1. RhRu [C2], ε_biax = +0.5% in the (010) plane: r2SCAN lattice constant a 8.166 angstrom, b-axis lattice constant 4.675 angstrom, unit-cell parameter c 5.096 angstrom, mass per unit volume 12.33 g/cm3, mean distance to the closest neighbouring atom 2.659 angstrom, smallest first-neighbour distance of ruthenium 2.656 angstrom
2. Al₇Au₃Lu [R3̄c], under uniaxial strain of +0.5% in the [112̄0] direction: r2SCAN lattice constant a 8.013 angstrom, unit-cell parameter c 20.88 angstrom, mass per unit volume 8.166 g/cm3, mean distance to the closest neighbouring atom 2.629 angstrom, smallest first-neighbour distance of lutetium 3.213 angstrom, d_max from Lu to its first coordination shell 3.357 angstrom [expt.: unstrained Al7Au3Lu (R-3c): a = 7.991 Å (single crystal, 295 K, single-crystal X-ray diffraction)]